formula, symmetry, case, method, result, measured
La9B3C6I5, Pmmn, -, DFT (r2SCAN), magnetic moment 0.0 Bohr magnetons per atom, -
PbGaF7, Imma, -, DFT (r2SCAN), compression modulus 28 GPa, -
Sr2CdS3, P-3m1, -, DFT (r2SCAN), D_calc 4.27 g/cm3; decomposition energy (negative if stable) 61 meV/atom; E_coh 4.10 eV atom⁻¹, -
Nb12Si11B, Amm2, (110) surface, DFT-PBEsol, specific surface energy 1.9 J/m², -
LiYMg7Zn15N16, P3m1, -, r²SCANh, magnetic moment 0.0 Bohr magnetons per atom, -
HgCd3Te4, P-43m, -, r²SCAN+rVV10, magnetic moment 0.0 Bohr magnetons per atom, -
TiIr2Zn, Fm-3m, -, DFT (r2SCAN), formation energy per atom -0.8 eV atom⁻¹, -
SrPbO3, R-3, "ion: Cu, by: interstitial, directions: 1", "r²SCAN (on a learned potential's structures, which DFT didn't relax again where its forces were small, with any size correction from that potential's own relaxations)", interstitial Cu migration barrier along the lowest-energy path 1.11 eV, -
WTe2, Pmn21, -, r²SCAN+rVV10, calculated band gap 0.0 eV, "WTe2 (Pmn21): band gap = 0.07 eV (nanostructure, 1 layer, micro-focus laser ARPES at 30-40 K)"
CsHf10CoZn3Bi4, P4mm, -, DFT (r2SCAN), formation energy per atom -0.3 eV atom⁻¹, -
BaNi2Al9, P6/mmm, -, DFT (r2SCAN), elastic shear modulus 53 GPa; Young modulus 131 GPa, -
lanthanum, P6/mmm, -, r²SCAN+rVV10, elastic shear modulus 5 GPa; Young modulus 14 GPa, "La (dhcp, P63/mmc): shear modulus = 14.9 GPa; La (hcp, P63/mmc): Young's modulus = 37.5 GPa"
ZnZr4Sn3Te4, P-42m, "(001) surface, slab: large", DFT (r2SCAN), r2SCAN-calculated fluorine adsorption energy ΔE_F -0.91 eV, -
BaSrS2, R-3m, -, r²SCAN+rVV10, compression modulus 50 GPa, -
Li2CuP, F-43m, -, hybrid DFT (HSE06), calculated direct gap E_g^dir 2.30 eV; D_calc 3.75 g/cm3, -
CsSi3P2, C2/m, -, r²SCAN+rVV10, calculated band gap 0.5 eV, -
Ba4Ag2As2SeS, P-3m1, (10-10) surface, r²SCAN+rVV10, ionization potential (IP) 3.4 eV, -
Mn2Ni3Si, P6_3/mmc, (11-22)-oriented surface, DFT (r2SCAN), work function Φ 4.4 eV, -
Na3Ti14N18, P-31m, (2-1-14)-oriented surface, DFT (r2SCAN), work function Φ 3.1 eV, -
Na2Mg4TiF14, C2/m, -, DFT (r2SCAN), D_calc 3.03 g/cm3; E_coh 4.87 eV atom⁻¹, -
Ni3SiBi2, P6_3/mmc, -, DFT (r2SCAN), magnetic moment 0.0 Bohr magnetons per atom, -
KZr2TiN4, R-3m, -, DFT (r2SCAN), formation energy per atom -1.6 eV atom⁻¹, -
BeGaAl2GeN5, C222_1, -, DFT (r2SCAN), electronic part of the relative permittivity at the r²SCAN level 4.73, -
Rh2(TeO3)3, Pnma, -, DFT (r2SCAN), elastic shear modulus 37 GPa; Young modulus 89 GPa, -